{"compound": "TiSiC2", "space_group": "P3m1", "system": "P3m1 order with 12% unlike pairs", "method": "PBEsol", "heat of formation [eV/atom]": -0.2}
{"compound": "SnGeHf₂O₆", "system": "2D sheet", "method": "SCAN", "remark": "doubtful", "ionization potential [eV]": 6.2}
{"compound": "monoclinic Si₂GeN₄", "space_group": "#11", "system": "uniaxial strain ε = -1% along [100]", "method": "LDA", "average volume per atom [Å³/atom]": 11}
{"compound": "L10 iron platinum", "space_group": "#123", "system": "-1% (001) biaxial strain", "method": "PBE", "net magnetization [μB per atom]": 1.6, "experimental value": "unstrained FePt (P4/mmm): net moment = 1.7 μB/atom"}
{"compound": "orthorhombic SnSi₇", "space_group": "#38", "system": "-2% (001) biaxial strain", "method": "r²SCAN", "strain-induced change in total energy [meV atom⁻¹]": 9.094, "⟨σ∥⟩ (tension positive) [GPa]": -3.442}
{"compound": "hexagonal Li₈GeO₆", "space_group": "#185", "system": "uniaxial strain ε = -1% along [11̄00]", "method": "rigid-ion Morse (force field)", "average volume per atom [Å³/atom]": 10, "experimental value": "unstrained Li8GeO6 (P63cm): volume = 9.37 Å³/atom (diffraction)"}
{"compound": "rutile-type zirconium dioxide", "space_group": "#136", "method": "PBE", "remark": "doubtful: it includes the strain energy of another functional's geometry", "relative total energy (P21/c phase taken as zero) [meV atom⁻¹]": 42.44}
{"compound": "tetragonal VTi₂GeSi₅", "space_group": "#107", "method": "PET-OMat-S (machine-learned potential)", "average volume per atom [Å³/atom]": 14}
{"compound": "B2 cobalt aluminide", "method": "PBE", "bulk elastic modulus [GPa]": 179, "experimental value": "bulk modulus = 162 GPa"}
{"compound": "Cd5S3SeTe", "space_group": "Imm2", "method": "LDA", "theoretical minimum direct band gap [eV]": 0.356}
{"compound": "WCl6", "space_group": "Im-3m", "method": "LDA", "average volume per atom [Å³/atom]": 31, "experimental value": "WCl6 (R-3): volume = 25.50 Å³/atom (diffraction)"}
{"compound": "cubic ScPb₂TaS₆", "space_group": "#225", "method": "PBEsol", "average volume per atom [Å³/atom]": 23}
{"compound": "KCd4As3", "space_group": "R-3m", "method": "r²SCAN+D3(BJ)-ATM", "DOS within ~0.2 eV of EF [states/eV per atom]": 0.029}
{"compound": "cubic Y₄PN₃", "space_group": "#221", "method": "PBE", "remark": "without LO-TO splitting", "highest phonon wavenumber at q = 0 (without LO–TO splitting) [1/cm]": 411}
{"compound": "tetragonal SiGeO₄", "space_group": "#113", "method": "PBEsol", "heat of formation [eV/atom]": -2.2}
{"compound": "monoclinic HfSnSe₄", "space_group": "#10", "system": "external pressure of 4 GPa", "method": "LDA", "average volume per atom [Å³/atom]": 23}
{"compound": "cubic CdInGe", "space_group": "#216", "method": "r²SCAN", "DOS within ~0.2 eV of EF [states/eV per atom]": 0.544, "average Fermi velocity [10⁵ m/s]": 8.688}
{"compound": "orthorhombic RuNiCu₂Al₄", "space_group": "#47", "method": "PBEsol", "density [g/cc]": 6.466, "avg. NN distance rNN [angstrom]": 2.526, "length of lattice vector a [angstrom]": 3.014, "cell parameter along the b axis [angstrom]": 5.791, "unit-cell edge length c [angstrom]": 5.808, "average nearest-neighbor distance at the 14-coordinate Ru site [angstrom]": 2.709}
{"compound": "hexagonal WMo₂N₃", "space_group": "#187", "system": "uniaxial strain ε = -1% along [0001]", "method": "LDA", "DOS within ~0.4 eV of EF [states/eV per atom]": 0.443}
{"compound": "tetragonal In₃GaP₂As₂", "space_group": "#115", "method": "HSE06", "theoretical band gap [eV]": 0.6}
{"compound": "orthorhombic ZrPtSi", "space_group": "#62", "method": "vdW-DF-cx", "average volume per atom [Å³/atom]": 16, "experimental value": "volume = 16.17 Å³/atom (295 K, diffraction)"}
{"compound": "tetragonal HfMoC₂", "space_group": "#123", "method": "PBEsol", "elastic stiffness coefficient c13 [GPa]": 118.1, "elastic stiffness coefficient c33 [GPa]": 679.1, "elastic stiffness coefficient c44 [GPa]": 171.2, "Poisson's ratio from the Hill-averaged bulk and shear moduli": 0.232, "longitudinal wave velocity of the polycrystalline aggregate [km/s]": 7.110, "polycrystalline transverse sound velocity [km/s]": 4.201}
{"compound": "ScInN2", "space_group": "R-3m", "system": "at 8 GPa", "method": "PBEsol", "average volume per atom [Å³/atom]": 12}
{"compound": "perovskite rubidium manganese fluoride", "space_group": "#221", "system": "-2% (001) biaxial strain", "method": "PBEsol", "largest on-site spin moment [Bohr magnetons]": 4.049, "strain-induced change in total energy [meV atom⁻¹]": 5.254, "⟨σ∥⟩ (tension positive) [GPa]": -2.830}